Computed values

hexagonal AsBGaN [No. 187], +1% biaxial strain in the (0001) plane, other dimensions held
functional: PET-OMAD-S+D3(BJ) (machine-learned potential)
strain energy: 4.804 meV/atom
⟨σ_∥⟩ (tension positive): 4.962 GPa

tetragonal NiZr₂ [No. 140], +2.4% uniaxial strain along [100]
functional: PET-OMAD-S (machine-learned potential)
mean atomic volume: 17.8 Å³ per atom
measured: unstrained NiZr2 (I4/mcm): volume = 18.47 Å³/atom (diffraction)

cubic K2SiF6 [Fm-3m]
functional: GLLB-SC
remark: doubtful: the pseudopotential, basis or grid may have caused an error
hole eff. mass (directional harmonic avg.): 0.851 m_e

2H-CSi [No. 186], +0.8% biaxial strain in the (0001) plane
functional: PET-OMat-S (machine-learned potential)
strain energy: 2.401 meV/atom
⟨σ_∥⟩ (tension positive): 4.506 GPa

hexagonal HfN [No. 194]
functional: PBEsol
mean atomic volume: 11.4 Å³ per atom
measured: HfN (Fm-3m): volume = 11.53 Å³/atom (diffraction)

LiNi2Sn [Fm-3m]
functional: vdW-DF-cx
formation energy per atom: -0.21 eV/atom

Ga2PSb [P-4m2]
functional: PET-OMAD-S (machine-learned potential)
formation energy per atom: -0.20 eV/atom

trigonal CNNbV [No. 156]
functional: r2SCAN
basal-plane ρ_e-ph at 300 K: 27.62 micro-ohm cm
phonon-induced electrical resistivity in the c direction at 300 K: 31.86 micro-ohm cm
λ_e-ph: 0.598
electron MFP at 300 K: 3.957 nm